Simulation summary

[PET-OMat-S (machine-learned potential)] Co₈RhTi₃ (space group P2/m): ΔH_f = -0.31 eV atom⁻¹
[rVV10] ordered Cd₀.₅Zn₀.₅I₂ (space group P-4m2), Te at the I position (next to 2 Cd), substitution level 1/16: energy of substitution = 1.85 eV
[HISS] Mn₂TaSi(110) surface (space group Fm-3m), 6.2 Å thin film (remark: doubtful: it includes the strain energy of another functional's geometry): surface formation energy = 1.00 J/m2
[DFT (PBEsol)] CuAg₂FrSe₂ (space group C2/m), neutral vacancy on the Ag sublattice, 24-atom cell, μ_i = μ_i(pure element): energy of formation = 1.13 eV
[hybrid DFT (HSE06)] MgSe (space group P42/mnm), As substituting for Se, 1 in 16: calculated largest E_g near the Fermi energy = 1.601 eV, calculated energy gap between occupied and unoccupied states = 1.499 eV, total spin magnetic moment of the cell = 1 μ_B, maximum local spin moment = 0.451 μ_B; vs measured: undoped MgSe (zinc blende, F-43m): band gap = 4.05 eV (300 K)
[MGGAC] TbNaCs₂Cl₆ (space group Fm-3m), Se at the Cl position, substitution level 1/18 (remark: doubtful): calculated largest E_g near the Fermi energy = 1.633 eV; vs measured: TbNaCs2Cl6 (Fm-3m): optical gap = 5.08 eV (nanostructure, UV-vis absorption)
[DFT (r2SCAN)] Y₅La₃S₈ (space group R-3m), P at the S position (next to 2 La and 4 Y), substitution level 1/16: average DOS within approximately ±0.4 eV of the Fermi level = 0.465 states/eV per atom
[DFT (PBEsol)] VTiCSi (space group Pmm2), neutral antisite vanadium on the Ti sublattice (12-fold site), 32-atom cell, μ_i = μ_i(pure element): energy of formation = 0.39 eV
[DFT (r2SCAN)] Sn₃Ge₂Si₂ (space group P1), neutral antisite Ge on the Sn sublattice (next to 3 Ge and 1 Sn), 28-atom cell, μ_i = μ_i(pure element): energy of formation = 0.01 eV
[hybrid DFT (HSE06)] CaRbCl₃ (space group R3c), neutral antisite Ca on the Rb sublattice, cell size N_atoms = 40: calculated largest E_g near the Fermi energy = 5.497 eV, calculated energy gap between occupied and unoccupied states = 0.686 eV, total spin magnetic moment of the cell = 1 μ_B, maximum local spin moment = 0.157 μ_B
[DFT (r2SCAN)] Mo₃Ta₂S₅Se₅ (space group Cm), 2D sheet, N = 2 layers (remark: doubtful): WF = 5.69 eV
[vdW-DF2] AlCu₂Ti (space group P4mm), neutral vacancy on the Ti sublattice (site 1 of 3), 48-atom cell, μ_i = μ_i(pure element) (remark: doubtful: it includes the strain energy of another functional's geometry): energy of formation = 0.63 eV